Crystal	Space group	System	Theory	Remark	Result	measured
Ga4Se3S	P6_3mc	under biaxial strain of +1.2% in the (0001) plane	rev-vdW-DF2	-	calculated smallest direct gap 0.682 eV	-
Ba2La2O2S3	C2/m	on the lattice of Sr2La2O2S3	GGA-PBEsol	-	calculated smallest direct gap 2.134 eV	-
Bi2VSbO8	I-4	at a pressure of 20 GPa	DD-r²SCANH	-	calculated smallest direct gap 3.337 eV	-
KHCl2	R-3m	-	WC	-	calculated smallest direct gap 5.627 eV	-
InGa5Se5S	Cm	at 4 GPa	rVV10	-	calculated smallest direct gap 0.469 eV	-
bismuth oxyselenide	I4/mmm	-	DD-PBE0	-	calculated smallest direct gap 1.800 eV	-
LiLuSTe	P3m1	-	mBEEF	-	calculated smallest direct gap 3.053 eV	-
potassium tantalate	Pm-3m	applied [001]–[110] shear of +3.6%	BLYP	-	calculated smallest direct gap 2.546 eV	unstrained KTaO3 (Pm-3m): smallest direct gap = 4.35 eV (single crystal, spectroscopic ellipsometry)
IrPS	Pmn2_1	-	GGA-PBEsol	-	calculated smallest direct gap 1.569 eV	-
2H-molybdenum ditelluride	-	at a pressure of 3 GPa	DFT-LDA	-	calculated smallest direct gap 1.038 eV	MoTe2 (P63/mmc) at ambient pressure: smallest direct gap = 1.03 eV (room-temperature photoluminescence)
YScO4	Cm	at a pressure of 6 GPa	M06-SX	-	calculated smallest direct gap 6.208 eV	-
kesterite Cu2ZnGeS4	I-4	+3% biaxial strain in the (100) plane	r²SCAN	-	calculated smallest direct gap 0.875 eV	unstrained Cu2ZnGeS4 (I-4): band gap = 2.25 eV (single crystal, spectroscopic ellipsometry at room temperature)
ZnIn6SiN8	P-42m	-	HISS+SOC	-	calculated smallest direct gap 1.607 eV	-
Ga4PAs3	Pm	-	HSE	-	calculated smallest direct gap 1.579 eV	Ga4PAs3 (alloy, F-43m): band gap = 1.72 eV (film, photoluminescence)
LaBi2O4Br	P4/mmm	+0.8% strain applied along the [100] axis	DD-r²SCANH	-	calculated smallest direct gap 3.361 eV	-
Pb5S4Te	R-3m	under biaxial strain of +2% in the (11-20) plane, other dimensions fixed	HSE	-	calculated smallest direct gap 1.026 eV; energy relative to the unstrained cell 8.305 meV/atom; mean in-plane stress, positive in tension 2.264 GPa	-
Au2AlGaS4	I-4	constrained to the Ag2AlGaS4 lattice	DD-RSH-CAM	-	calculated smallest direct gap 1.787 eV	-
ScAl4N5	I-4m2	-0.75% strain applied along the [100] axis	r²SCAN+rVV10	-	calculated smallest direct gap 3.021 eV	Sc0.20Al0.80N (wurtzite, P63mc): band gap = 5.4 eV (film, optical absorption)
NaAu2Cl3	I4/mmm	constrained to the NaAg2Cl3 lattice	HSE	doubtful	calculated smallest direct gap 2.450 eV	-
GeS2	P42/nmc	-	MS0	-	calculated smallest direct gap 1.989 eV	-
SnSi3	R3m	-	evGW@r²SCAN	-	calculated smallest direct gap 1.076 eV	-
Ca2AlGeP	P2_1/m	-	r²SCAN0	-	calculated smallest direct gap 1.304 eV	-
BeZnCd4Se6	Cm	-	HSE	-	calculated smallest direct gap 2.012 eV; hole mass (harmonic mean over directions) 0.345 m_e; shear modulus (Hill average) 21.84 GPa; Young's modulus (Hill average) 58.00 GPa; Poisson's ratio (Hill average) 0.328; longitudinal speed of sound in a polycrystal 3.969 km/s	-
RbK2ReO4	I-4	at 15 GPa	GGA-PBEsol	-	calculated smallest direct gap 2.180 eV	-
LaScTa2O8	C2	-	DFT-LDA	-	calculated smallest direct gap 3.679 eV	-
RbCaAt3	P6_3/mmc	constrained to the CsCaAt3 lattice	DD-r²SCANH	-	calculated smallest direct gap 4.517 eV	-
Sc2ZnHfO6	R3	-	HSE	-	calculated smallest direct gap 6.189 eV; hole mass (harmonic mean over directions) 1.811 m_e	-
Na2SrGeI6	R3	-	HSE	-	calculated smallest direct gap 3.833 eV	-
NaLiSeO4	I-4	-	HSE	-	calculated smallest direct gap 6.446 eV	-
Cu2In4SbPSe4	C222	constrained to the Cu2In4SbPTe4 lattice	HSE	-	calculated smallest direct gap 0.155 eV	-
K2Na2GeO4	C2/m	-	HSE	-	calculated smallest direct gap 2.300 eV	-
CdHgTe2	Pmn21	-	HISS+SOC	-	calculated smallest direct gap 0.647 eV	-